{"formula": "hexagonal LuCuSi (lutetium copper silicide)", "sg": "No. 194", "xc": "HSE06", "atomic volume [Å^3/atom]": 17.7, "lab value": "volume = 17.33 Å³/atom (diffraction)"}
{"formula": "La2GaFeO6", "sg": "R-3", "xc": "LDA", "remark": "not the ground state; doubtful: it includes the strain energy of another functional's geometry", "E_form [eV atom⁻¹]": -2.81}
{"formula": "tetragonal FeCu4S4 (iron copper sulfide)", "sg": "No. 121", "case": "+3% uniaxial strain along [001]", "xc": "r2SCAN", "atomic volume [Å^3/atom]": 16.8}
{"formula": "cubic MgZrPdAl intermetallic", "sg": "No. 216", "xc": "HSE06", "remark": "doubtful: it includes the strain energy of another functional's geometry", "E_form [eV atom⁻¹]": -0.57}
{"formula": "rhombohedral Sn9Si (tin silicide)", "sg": "No. 160", "case": "+3% biaxial strain in the (0001) plane", "xc": "PBEsol", "lowest zone-centre optic mode frequency (negative when imaginary) [cm^-1]": 25.03}
{"formula": "PtCo4Pd", "sg": "P2/m", "xc": "HSE06", "atomic volume [Å^3/atom]": 13.6}
{"formula": "tetragonal CaPdAl6 intermetallic", "sg": "No. 123", "case": "-1.6% biaxial strain in the (001) plane", "xc": "MACE-MPA-0 (machine-learned potential)", "atomic volume [Å^3/atom]": 19.1}
{"formula": "trigonal La2CN2O2", "sg": "No. 164", "xc": "TM", "E_form [eV atom⁻¹]": -2.19}
{"formula": "CaRhNi", "sg": "Imma", "xc": "vdW-DF-cx", "E_form [eV atom⁻¹]": -0.35}
{"formula": "trigonal InGa3N3As", "sg": "No. 156", "xc": "r2SCAN", "atomic volume [Å^3/atom]": 14.9}
{"formula": "ScPt2Zn", "sg": "I4/mmm", "case": "-2.25% uniaxial strain along [100], other dimensions held", "xc": "HISS", "computed band-gap energy [eV]": 0.00}
{"formula": "orthorhombic Sn3SiGe4", "sg": "No. 25", "case": "at 6 GPa", "xc": "r2SCAN", "unit cell dimension a [Å]": 4.088, "length of lattice vector b [Å]": 4.124, "c lattice constant [Å]": 11.71, "density [g cm⁻³]": 5.673, "avg. NN distance rNN [Å]": 2.485, "shortest Si nearest-neighbour distance [Å]": 2.408}
{"formula": "tetragonal ZnCd3Zr4Bi4 intermetallic", "sg": "No. 107", "xc": "r2SCAN+SOC", "E_form [eV atom⁻¹]": -0.29}
{"formula": "tetragonal Mg3Sc4Rh intermetallic", "sg": "No. 123", "xc": "BEEF-vdW", "DOS near EF (about ±0.2 eV) [states/eV per atom]": 1.020}
{"formula": "rhombohedral In4AlP3As2", "sg": "No. 160", "xc": "r2SCAN", "atomic volume [Å^3/atom]": 25.7}
{"formula": "tetragonal MgZnSe2 (magnesium zinc selenide)", "sg": "No. 122", "xc": "LDA", "hole effective mass mh* harmonically averaged over directions [m_e]": 0.342, "energy difference ΔE with respect to the P-4m2 phase [meV/atom]": -5.77}
{"formula": "monoclinic ZnAu2Sn intermetallic", "sg": "No. 6", "xc": "WC", "DOS near EF (about ±0.2 eV) [states/eV per atom]": 0.316, "average vF [10⁵ m/s]": 9.069}
{"formula": "cubic Ag3SO4F", "sg": "No. 215", "case": "-3% uniaxial strain along [110]", "xc": "r2SCAN", "total energy per atom referenced to zero strain [meV/atom]": 0.960, "uniaxial normal stress (compression negative) [GPa]": -0.772}
{"formula": "monoclinic nickel tungstate", "sg": "No. 13", "xc": "PBEsol0", "remark": "not the ground state", "computed band-gap energy [eV]": 4.17, "lab value": "band gap = 2.97 eV (wolframite)"}
{"formula": "stannite-type copper zinc germanium sulfide", "xc": "LDA", "atomic volume [Å^3/atom]": 17.7}
{"formula": "Sc2CuAl3", "sg": "R-3m", "xc": "MACE-MPA-0 (machine-learned potential)", "B0 [GPa]": 100}
{"formula": "La4O2Te3S", "sg": "Cm", "xc": "evGW0@r2SCAN", "computed band-gap energy [eV]": 1.44}
{"formula": "hexagonal TiRu5 intermetallic", "sg": "No. 189", "xc": "LAK", "computed band-gap energy [eV]": 0.00}
{"formula": "BaCu2As2", "sg": "P4/mmm", "xc": "vdW-DF2", "atomic volume [Å^3/atom]": 23.8}
{"formula": "monoclinic Zr2CoNi intermetallic", "sg": "No. 11", "case": "at 12 GPa", "xc": "LDA", "DOS near EF (about ±0.2 eV) [states/eV per atom]": 0.760}
{"formula": "Sn3S2BrCl", "sg": "Cm", "xc": "LDA", "remark": "doubtful: it relaxed to a cell whose proportions differ from the given one's by over 8%; without LO-TO splitting", "ω_max(Γ) [cm^-1]": 239}
{"formula": "cubic MgMnCr4Se8 (magnesium manganese chromium selenide)", "sg": "No. 216", "xc": "PBEsol", "atomic volume [Å^3/atom]": 21.0}
{"formula": "wurtzite aluminum phosphide", "sg": "No. 186", "case": "at 6 GPa", "xc": "r2SCAN0", "computed band-gap energy [eV]": 3.53, "lab value": "AlP (F-43m) at ambient pressure: band gap = 2.5 eV (0 K)"}
{"formula": "tetragonal B2PAs", "sg": "No. 115", "case": "+0.75% biaxial strain in the (100) plane", "xc": "HSE06", "computed Eg^dir [eV]": 1.946, "total energy per atom referenced to zero strain [meV/atom]": 1.816, "⟨σ∥⟩ (tension positive) [GPa]": 3.055}
{"formula": "rhombohedral In4BSb5", "sg": "No. 160", "xc": "SevenNet-0 (machine-learned potential)", "remark": "without LO-TO splitting", "ω_max(Γ) [cm^-1]": 438}
{"formula": "tetragonal BaLaO2Cl", "sg": "No. 99", "xc": "PET-MAD-S 1.6+D3(BJ) (machine-learned potential)", "G_Hill [GPa]": 14.57, "VRH Young's modulus [GPa]": 39.25, "single-crystal elastic constant C11 [GPa]": 80.37, "single-crystal elastic constant C12 [GPa]": 33.93, "single-crystal elastic constant C13 [GPa]": 31.94, "single-crystal elastic constant C33 [GPa]": 45.87}
{"formula": "cubic Ca6InGaO2 (calcium indium gallium oxide)", "sg": "No. 225", "xc": "LDA", "DOS near EF (about ±0.4 eV) [states/eV per atom]": 0.579}